Calculations on Ag1 Au1 Zr1 (I4mm) with AM05 yield a cell volume per atom of 18.2 Å^3/atom. Calculations on Mg2 P2 Sr1 (P-3m1) (+0.8% strain applied along the [0001] axis) with PET-MAD-S 1.6+D3(BJ) (machine-learned potential) yield a cell volume per atom of 22.9 Å^3/atom. Calculations on Mg2 S1 Te1 (I-42d) (external pressure of 1 GPa) with HSE06 yield a calculated E_g (direct) of 3.447 eV. With EV93, we obtain for Be1 Cd2 Se1 Te2 (P3m1) a hole effective mass (harmonic mean over directions) of 0.322 m_e. With LDA, we obtain for Rh3Cu (P4/mmm) (remark: doubtful) a Fermi velocity averaged over the Fermi surface of 3.771 10⁵ m/s. With MACE-MPA-0 (machine-learned potential), we obtain for Nb1 O3 Pb1 (Pm-3m) (at the lattice parameters of BaNbO3) a lowest zone-centre optic mode frequency (negative when imaginary) of -51.33 1/cm. As measured, Ga2O3 (C2/m) at ambient pressure has an electronic permittivity of 3.7 (from n squared) and a refractive index of 1.93. With r2SCAN, we obtain for delta-gallium(III) oxide (external pressure of 1.5 GPa) a lowest zone-centre optic mode frequency (negative when imaginary) of 146.1 1/cm, a ⟨ε_∞⟩ of 3.903, a direction-averaged n(0) of 1.976 and a signed birefringence (n_ε − n_ω) of 0.000. Calculations on Al3 Co1 Ir2 (P4/mmm) with HISS yield a calculated band gap E_g of 0.00 eV. Calculations on In3GaSeS3 (Pm) with LDA yield a calculated E_g (direct) of 1.564 eV. With r2SCAN, we obtain for Ag3 Cu3 Pt2 (Fmmm) a density of states N(E) averaged over approximately E_F ± 0.4 eV of 0.329 states/eV per atom and a maximum phonon frequency at Γ (simulation cell) of 240.8 1/cm. In experiments on unstrained SrTiO3 (cubic perovskite, Pm-3m), the highest zone-centre phonon is 546.1 cm⁻¹ (single crystal, 300 K, FTIR reflectivity). Calculations on tetragonal STO (I4/mcm) ([110], [001] shear strain component = +2.4%) with PET-MAD-S 1.6 (machine-learned potential) (remark: without LO-TO splitting) yield a maximum zone-center phonon frequency (no LO-TO splitting) of 812 1/cm. Calculations on Au1 La1 S2 (Pmma) with HSE06 yield a formation enthalpy of -1.47 eV per atom. With r2SCAN+rVV10, we obtain for S2 Se2 Ti1 W1 (Cm) a density of 6.321 g/cm^3, a mean nearest-neighbour (NN) spacing of 2.444 Å, a unit cell dimension a of 12.65 Å, a b lattice parameter of 3.290 Å, a unit-cell edge length c of 5.779 Å and a conventional unit cell angle β of 97.52 degrees. Calculations on Sn2F3Cl (Cmcm) with r2SCAN yield a formation enthalpy of -2.08 eV per atom. With HSE06, we obtain for Nb2 Re1 Zn1 (P4/mmm) a lowest zone-centre optic mode frequency (negative when imaginary) of 142.4 1/cm. Calculations on Au1 Pt1 W1 (I4mm) with PBEsol yield a formation enthalpy of -0.04 eV per atom.